DFT results

formula, symmetry, system, method, remark, result, lab value
Sc₂Rh₄CdAl, P4/mmm, -, MACE-MPA-0 (machine-learned potential), -, energy of formation -0.9 eV/atom, -
wolframite-type NiMoO₄, -, at 5 GPa, DFT-PBEsol, -, volume 10 Å³/atom, -
Ti₅Mo₄Ir, P4/mmm, -, SOGGA, -, volume 15 Å³/atom, -
Ga₃B₄N₄P₃, R3m, at 1.5 GPa, r²SCAN+rVV10, -, density of states within about 0.4 eV of the Fermi level 0.089 states/eV per atom, -
CaLa₂Se₃, P3̄m1, -, DFT-HSE06, doubtful: it includes the strain energy of another functional's geometry, energy of formation -2.2 eV/atom, -
HfTa₄C₄P, I4/mmm, -, LAK, -, calculated band gap 0.0 eV, -
HfS2, -, sheet, DFT-HSE06, -, ionization energy 7.0 eV, -
Ca₃Cu₂O₄Cl₂, I4/mmm, +2% biaxial strain in the (100) plane, rev-vdW-DF2, -, density of states within about 0.4 eV of the Fermi level 0.146 states/eV per atom, -
Li₂In₂SiS₆, Cc, -, DFT-PBEsol, -, volume 22 Å³/atom, "volume 21.87 Å³/atom (296 K, diffraction)"
Fe₂Ni₁₂GaSn, I4/mmm, -, MS-B86bl, doubtful: it includes the strain energy of another functional's geometry, energy of formation -0.2 eV/atom, -
CoRu₅Sn₆, C2/m, -, BEEF-vdW, -, calculated band gap 0.0 eV, -
Cd₃Zn₂Se₃Te₂, Cm, -, vdW-DF-cx, -, calculated smallest direct gap 0.500 eV, -